First-principles data

1. RbIn₂TlSe₄ in P6̄m2, hexagonal, +1% equibiaxial strain in (101̄0): vdW-DF-cx calculated electronic band gap 0.72 eV
2. Bi₄Te₃S₃ in Pmn2₁, orthorhombic: HSE06+D3(BJ) calculated electronic band gap 1.19 eV [expt.: Bi2Te1.5S1.5 (alloy, R-3m): band gap = 0.2 eV (ARPES at 10-80 K)]
3. TaCuGe in P63/mmc, on the lattice of ZrCuGe: HSE06 calculated electronic band gap 0.00 eV
4. TaNO in C2/m, +1.2% biaxial strain in the (100) plane: DD-r2SCANH calculated electronic band gap 3.48 eV [expt.: unstrained TaNO (C2/m): optical gap = 2.15 eV (roughly, at an unstated temperature)]
5. GeSi₂ in I4̄m2, tetragonal: M05 calculated electronic band gap 1.98 eV
6. V2AuC in R3m: HSE06 calculated electronic band gap 0.00 eV
7. ZnAlSbTe in R3m, rhombohedral: HSE06 calculated electronic band gap 1.99 eV
8. 1T-HfSe₂: GLLB-SC calculated electronic band gap 1.18 eV [expt.: band gap = 1.13 eV (n-type)]
9. InGa4P2As3 in I-4m2: PBEsol calculated electronic band gap 0.59 eV
10. TiTa3 in C2/m: PBEsol+DMFT calculated electronic band gap 0.00 eV
11. 4H-Ag in P6₃/mmc, hexagonal, +1% equibiaxial strain in (0001): PBEsol calculated electronic band gap 0.00 eV [expt.: unstrained Ag (Fm-3m): band gap = 0 eV (a metal, no gap)]
12. wurtzite GeC in P6₃mc, hexagonal: r²SCAN calculated electronic band gap 2.70 eV
13. Fe2Pd4CuPt in Cmmm, at 12 GPa: v2-sregTM calculated electronic band gap 0.00 eV
14. TiCu₂Ga in P4/mmm, tetragonal: HSE06 calculated electronic band gap 0.00 eV
15. Sr₃Zn in P4/mmm, tetragonal: N12-SX calculated electronic band gap 0.00 eV
16. 1T-PdSe₂, -2% uniaxial deformation along [0001]: OFR2 calculated electronic band gap 0.00 eV [expt.: unstrained PdSe2 (Pbca): band gap = 0.4 eV (thermal gap)]